TaVS5 (Pm, monoclinic) by GGA-PBE -> D_calc 4.189 g/cm^3, mean distance to the closest neighbouring atom 2.326 Å, unit-cell parameter a 4.633 Å, b-axis lattice constant 4.435 Å, lattice parameter c 7.609 Å, β (conventional cell) 96.00 degrees
HfGeSi4N8 (R3m, rhombohedral), -3% (10-10) biaxial strain by LDA -> mean atomic volume 9 Å³/atom
Cd2SeTe (P-3m1, trigonal) by PBE+D3(BJ) -> N(E) within ~0.4 eV of E_F 0.259 states/eV per atom
Cd3S2Se (Cm, monoclinic), -0.75% (100) biaxial strain by GGA-PBEsol -> maximum distance from Cd to its first-shell neighbors 2.628 Å, strain along the (100) plane normal 0.923 %
CoTi (Pm-3m) by GGA-PBE (remark: doubtful) -> electron spin polarization in an energy window around E_F 47.31 %
BST50 (P4/mmm, tetragonal), uniaxially strained by +1% along [001], zero transverse strain by GGA-PBEsol -> mean distance to the closest neighbouring atom 2.127 Å, smallest first-neighbour distance of strontium 2.750 Å, maximum distance from Sr to its first-shell neighbors 2.784 Å
Y6ScInN8 (P2/m), +0.5% biaxial strain in the (001) plane by PET-OMat-S (machine-learned potential) -> mean atomic volume 14 Å³/atom
K2NiF4-type C2S (I4/mmm, tetragonal) by LDA -> calculated VBM–CBM gap 4.2 eV
cesium hexafluoronickelate(IV) (Fm-3m, cubic) by PW91 -> average electron effective mass 5.30 m₀
GeSiO4 (Cmmm, orthorhombic), lattice parameters set to TiSiO4 values by GGA-PBEsol (remark: doubtful) -> minimum optical phonon frequency ω_min at the Γ point (imaginary modes negative) 195.7 cm-1
La2Ni3Ge5 (Ibam) by GGA-PBE -> unit-cell parameter a 9.885 Å, b-axis lattice constant 12.00 Å, lattice parameter c 6.038 Å
Al6Sb5Bi (P-4m2, tetragonal) by GGA-PBE -> calculated VBM–CBM gap 0.9 eV
tantala (Pmm2, orthorhombic), -3% (001) biaxial strain by r²SCAN+rVV10 -> calculated min. direct gap 3.238 eV; vs expt.: unstrained Ta2O5 (Amm2): band gap 4.0 eV (powder, diffuse reflectance)
corundum-type indium(III) sulfide, +1.6% (0001) biaxial strain by BLYP -> strain energy 4.572 meV atom⁻¹, average of the two in-plane principal stresses (tension taken as positive) 1.799 GPa
MgVOF3 (C2221, orthorhombic) by PBE+U -> largest atomic spin magnetic moment 1.940 μ_B
Mo3W5N8 (Cm, monoclinic) by PET-OMat-S (machine-learned potential) (remark: without LO-TO splitting) -> highest Γ-point phonon frequency 651 cm-1
Ti2SiGe (Pmmm, orthorhombic) by MACE-MPA-0 (machine-learned potential) -> mean atomic volume 15 Å³/atom
dimanganese antimonide (P4/nmm, tetragonal), spin-polarized, FM by GGA-PBE -> N(E) within ~0.2 eV of E_F 0.865 states/eV per atom, electron spin polarization in an energy window around E_F -20.03 %, largest atomic spin magnetic moment 2.924 μ_B; vs expt.: Mn2Sb (P4/nmm): ordered moment 3.9 μB (for Mn, site II, neutron diffraction)
niningerite (magnesium sulphide) by GGA-PBEsol -> Voigt-Reuss-Hill Poisson ratio ν_VRH 0.217, v_L (polycrystal) 7.513 km/s, polycrystalline transverse sound velocity 4.517 km/s, θ_D^el 574.3 K
Ba2VRuO6 (P4/mmm, tetragonal), sheared by +1.2% between the [100] and [001] axes by LDA (remark: doubtful) -> electron spin polarization in an energy window around E_F 2.97 %
YScH6O6 (P-6, hexagonal) by GGA-PBE -> mean atomic volume 8 Å³/atom
Ga4SeS3 (Pm, monoclinic) by PET-OMat-S (machine-learned potential) -> bulk modulus 32 GPa
InAlP2 (P3m1, trigonal) by CHGNet 0.3.0 (machine-learned potential) -> mean atomic volume 23 Å³/atom
vanadium(II) bromide (P-3m1, trigonal) by LDA (remark: not the ground state) -> bulk modulus 30 GPa; vs expt.: bulk modulus 23.9 GPa
Li4BN2Cl (P4/mmm, tetragonal) by HSE06@PBE -> calculated VBM–CBM gap 3.4 eV
KNiF3 (I4/mcm) by HSE (remark: not the ground state) -> magnetization M 0.4 Bohr magnetons per atom
Sn4GeS3Te2 (R3m, rhombohedral) by PET-OMAD-S (machine-learned potential) (remark: without LO-TO splitting) -> highest Γ-point phonon frequency 215 cm-1
SmCo2Al3 (P6/mmm, hexagonal), +1% (0001) biaxial strain by r²SCAN -> largest atomic spin magnetic moment 5.296 μ_B
Hf2SnO6 (P-3m1, trigonal), 2.5 GPa by GGA-PBEsol -> average electron effective mass 0.59 m₀
WMoS2Se2 (P3m1, trigonal), uniaxially strained by +2% along [11-20], zero transverse strain by PBE+D3(BJ) -> strain energy 4.651 meV atom⁻¹, uniaxial stress (+ tensile, − compressive) 4.044 GPa
Ti4IrCu3 (P4/mmm, tetragonal) by RPBE -> minimum optical phonon frequency ω_min at the Γ point (imaginary modes negative) -47.04 cm-1
NbW2GeSi5 (Cm) by GGA-PBEsol -> mean atomic volume 14 Å³/atom